Compound	Space group	System	Method	Atomic volume [Å3/atom]	experimental value
WMoSe2Te2	P3m1	-	rev-vdW-DF2	23	-
CuAuO2	R-3m	at 2 GPa	r2SCAN	12	-
CoV₂	Fm3̄m	-	SCAN	14	-
orthorhombic CsPbBr₃	-	+2.4% biaxial strain in the (001) plane	PET-OMAD-S (machine-learned potential)	38	unstrained CsPbBr3 (Pnma): volume = 39.83 Å³/atom (diffraction)
zinc-blende CdSe	-	-	r²SCAN+rVV10	29	CdSe (P63mc): volume = 28.05 Å³/atom (diffraction)
Ga₅AlN₆	Cm	-	PBEsol	11	-
Ga₂NP	P3m1	-	PBE	16	-
cristobalite-type BAsO4	I-4	-1.5% biaxial strain in the (001) plane	PBEsol	11	unstrained BAsO4 (I-4): volume = 11.26 Å³/atom (diffraction)
Na₂SnTeO₆	R3̄	-	PBEsol	12	Na2SnTeO6 (P21/c): volume = 11.35 Å³/atom (diffraction)
Na₂O	Pn3̄m	-	LDA	20	Na2O (Fm-3m): volume = 14.25 Å³/atom (diffraction)
FePtNi₂	R3̄m	-	EAM (force field)	12	-
ordered Si₀.₅Ge₀.₅	P3m1	-	PET-OMat-S (machine-learned potential)	22	-
MgTi₂O₄ spinel	Fd3̄m	at 2.5 GPa	LDA	10	-
2H-AlN	-	-1% biaxial strain in the (10-10) plane	PBE	10	unstrained AlN (P63mc): volume = 10.43 Å³/atom (diffraction)
InGaPSb	P3m1	-	PET-OMAD-S (machine-learned potential)	27	-
GaAlO₃	R3c	-2% uniaxial strain along [0001]	SevenNet-l3i5 (machine-learned potential)	9	-